DFT results

| formula | space group | case | method | remark | V/N [Å^3/atom] | observed |
|---|---|---|---|---|---|---|
| TaSbRh6 | P4/mmm | uniaxial strain ∥ [110]: -2.4% | DFT (r2SCAN) | - | 14.6 | - |
| Fe4Pd3Ni | I4/mmm | +0.8% biaxial strain in the (001) plane | DFT (PBEsol) | - | 12.7 | - |
| SnCu4Sb | P4mm | - | SevenNet-l3i5 (machine-learned potential) | - | 16.4 | - |
| Na2AlScTe4 | P2/m | - | hybrid DFT (HSE06) | - | 28.2 | - |
| Ti2CuSb3 | P-4m2 | - | r²SCAN+SOC | - | 19.8 | volume = 22.18 Å³/atom (diffraction) |
| Ta2NbGe3C6 | P3m1 | - | DFT (PBEsol) | - | 13.0 | - |
| AlIn3Sb4 | P2/m | - | PET-MAD-S 1.6 (machine-learned potential) | doubtful | 26.9 | - |
| Ga2Hf3 | P4/mbm | - | r²SCAN+SOC | - | 19.1 | - |
| AlIn5P6 | C2/m | - | DFT (PBEsol) | - | 19.6 | - |
| Al5Ag3 | Pmmm | - | r²SCAN+SOC | - | 16.5 | - |
| AuNb8 | I4/mmm | (001) biaxial strain, ε = -1% | GFN1-xTB (tight binding) | - | 17.9 | - |
| TaCd | Cmme | - | MACE-MPA-0 (machine-learned potential) | - | 19.6 | - |
| C14H10 | P21 | at 1 GPa | HSE06+D3 | - | 9.0 | C14H10 (P21) at ambient pressure: volume = 10.09 Å³/atom (diffraction) |
| Al2SeSCl2 | Pm | uniaxial strain ∥ [010]: +1.2% | r²SCAN+D3(BJ) | - | 24.5 | - |
| Au2GeSe3 | Cmc21 | +1.5% biaxial strain in the (100) plane | rev-vdW-DF2 | - | 25.8 | - |
| In2SeS | P-6m2 | (0001) biaxial strain, ε = +2% | SevenNet-l3i5+D3(BJ) (machine-learned potential) | - | 28.8 | - |